Calculated properties

Mn2P in I4/mcm was studied in HSE, where its cell volume per atom equals 10.4 A^3/atom. In experiments on Mn2P (P-62m), the volume is 12.26 Å³/atom (diffraction).
Within GGA-PBEsol, Ag4Mg2La in I4/mmm is found to have a formation energy from the elements of -0.29 eV/atom.
SnSi3 in P-6m2 was studied in GGA-PBEsol (remark: without LO-TO splitting), where its highest optical phonon frequency at Γ equals 461 cm^-1.
Sc3N2 in R-3m was studied in HISS, where its DOS near EF (about ±0.2 eV) equals 0.494 states/eV per atom.
Ge2SnTeS3 in Cm was studied in r²SCAN (remark: doubtful: it relaxed to a cell whose proportions differ from the given one's by over 8%), where its bulk elastic modulus equals 25 GPa.
ZnHg2MgSe4 in R3m was studied in GAM, where its cell volume per atom equals 29.4 A^3/atom.
Au4Sc in I4/m was studied in r²SCAN, where its minimum optical phonon frequency ω_min at the Γ point (imaginary modes negative) equals 71.02 cm^-1.
Li2Sr in P6/mmm was studied in HSE, where its formation energy from the elements equals 0.04 eV/atom.
Ba3SrS4 in P4/mmm was studied in GGA-PBEsol, where its cell volume per atom equals 30.7 A^3/atom.
Within GGA-PBEsol, HgZnAg8Sr2 in P-6m2 is found to have an a of 5.692 angstrom, a cell parameter along the c axis of 8.969 angstrom, a crystal density of 8.606 g/cc and a ⟨dNN⟩ of 2.838 angstrom.
Within r²SCAN, Zn2LiNaAg2Se4 in C222 is found to have a hole effective mass (harmonic mean over directions) of 0.769 mₑ.
Within HSE, CuIn2 in R-3m is found to have a DOS near EF (about ±0.2 eV) of 0.343 states/eV per atom and an average Fermi velocity of 12.56 10⁵ m/s.
Within r²SCAN, InSiTe3 in P-31m (+2.4% biaxial strain in the (0001) plane, other dimensions held) is found to have a theoretical band gap Eg of 0.75 eV.
AlZn2SbSO5 in P1 was studied in r2SCAN+D3(BJ) (remark: doubtful: it includes the strain energy of another functional's geometry), where its formation energy from the elements equals -1.72 eV/atom.
Ga2MgS3Te in P1 was studied in GGA-PBEsol, where its εs equals 9.6.
Within DFT-LDA, Pd2Si in I4/mmm is found to have a minimum optical phonon frequency ω_min at the Γ point (imaginary modes negative) of 99.50 cm^-1.